DFT results

cesium gallium selenide CsGaSe₃ in P2₁/c, No. 14, (010)-oriented surface, thickness t = 6.4 Å by vdW-DF-cx -> computed band gap E_g 2.14 eV; vs expt.: CsGaSe3 (P21/c): optical gap 2.17 eV (at an unstated temperature, by diffuse reflectance, on a powder)
zirconium titanium oxide ZrTi₃O₈ in Pm, No. 6, neutral vacant oxygen site (site 6 of 8), 24-atom supercell, elemental reference states by GGA-PBEsol -> E_f 6.24 eV
wurtzite indium nitride, (10-10)-oriented surface, thickness t = 15.5 Å by GGA-PBEsol (remark: doubtful: it includes the strain energy of another functional's geometry) -> surface energy 1.38 J/m2
NaLiTaNbO6 in R3 by r²SCAN -> directionally averaged hole effective mass (harmonic mean) 2.825 m₀, energy of mixing ΔE_mix (reference states: Li₂TaNbO₆ and Na₂TaNbO₆, both in space group R3) 17.55 meV atom⁻¹
HfZr2N3 in Immm, (001) surface, 19.3 Å film by GGA-PBEsol -> near-Fermi-level density of states (DOS, window half-width ≈ 0.2 eV) 0.387 states/eV per atom
hafnium platinum selenide HfPt₂Se₆ in P-3m1, No. 164 by r2SCAN+rVV10 -> near-Fermi-level density of states (DOS, window half-width ≈ 0.4 eV) 0.129 states/eV per atom
demicheleite-(I) (bismuth sulfoiodide), (010)-oriented surface, thickness t = 8.3 Å by HSE06@PBE -> VBM depth below vacuum 6.60 eV; vs expt.: BiSI (Pnma): ionisation energy 6.1 eV (approximate; BiOI contamination observed on sample surface)
GeSb₂Se₄, neutral vacant antimony site (site 1 of 2) in a sheet, 28-atom supercell, elemental reference states by PET-OMat-S (machine-learned potential) (remark: doubtful: it includes the strain energy of another functional's geometry) -> E_f 0.58 eV
titanium tin sulfide TiSn₂S₆ in C2/m, No. 12, 2D sheet, 2 layers thick by PBE+D3(BJ) -> electron affinity 5.87 eV
C49 titanium disilicide in Cmcm, No. 63, neutral vacant silicon site (8-fold site), cell size N_atoms = 30 by GGA-PBEsol -> near-Fermi-level density of states (DOS, window half-width ≈ 0.4 eV) 0.330 states/eV per atom
Bi4Sb2Te9 in C2/m, sheet, 1 layer by PBE+D3(BJ) -> computed minimum direct band gap 1.143 eV
Hf2ZrSe6 in C2/m by PBE+D3(BJ) -> volume per atom 24.3 A^3/atom
B1 zirconium nitride, neutral vacant zirconium site, 32-atom supercell, N-rich conditions by vdW-DF-cx (remark: doubtful: it includes the strain energy of another functional's geometry) -> E_f -0.26 eV
indium aluminum nitride InAlN₂ in Pna2₁, No. 33, (100)-oriented surface, thickness t = 11.4 Å by PET-OMat-S (machine-learned potential) -> surface energy 1.60 J/m2
Mg₄Ni₃ intermetallic in C2/m, No. 12, (001)-oriented surface, thickness t = 5.3 Å by GGA-PBEsol -> near-Fermi-level density of states (DOS, window half-width ≈ 0.2 eV) 0.773 states/eV per atom
La3Rh3SnSb2 in Amm2 by MACE-MPA-0 (machine-learned potential) -> v_t (polycrystal) 1.982 km s⁻¹, Debye temperature (elastic) 231.9 K
3R-tungsten disulfide, chromium atom occupying a tungsten lattice site, 1-in-16 replacement by r2SCAN+rVV10 (remark: doubtful) -> energy of substitution 0.89 eV
Sb₂GaAl₂As₅ in Cm, No. 8 by PBE+D3 -> ΔE_f -0.11 eV/atom
gold in Fm-3m, No. 225, (110)-oriented surface, thickness t = 7.2 Å by EAM (force field) -> surface energy 0.98 J/m2; vs expt.: Au (Fm-3m): mean surface energy 1.39 J/m² (polycrystal)
Sn₂Si₃C₂Ge₃ in P1, No. 1 by GGA-PBE -> near-Fermi-level density of states (DOS, window half-width ≈ 0.4 eV) 0.120 states/eV per atom
BaSeO3 in P21/m, (100) surface, 8.9 Å film by GGA-PBE -> computed minimum direct band gap 4.038 eV
HfSTe in P3m1, No. 156, antimony atom occupying a tellurium lattice site, 1-in-9 replacement by optB88-vdW (remark: doubtful: it includes the strain energy of another functional's geometry) -> energy of substitution 1.36 eV
titanium niobium silicide TiNbSi₄ in F222, No. 22, (110)-oriented surface, thickness t = 6.2 Å by GGA-PBEsol -> surface energy 2.68 J/m2
GeSi₂O₆ in C2, No. 5 by HSEsol -> computed largest energy gap near the Fermi level 6.722 eV, computed HOMO-LUMO gap 6.722 eV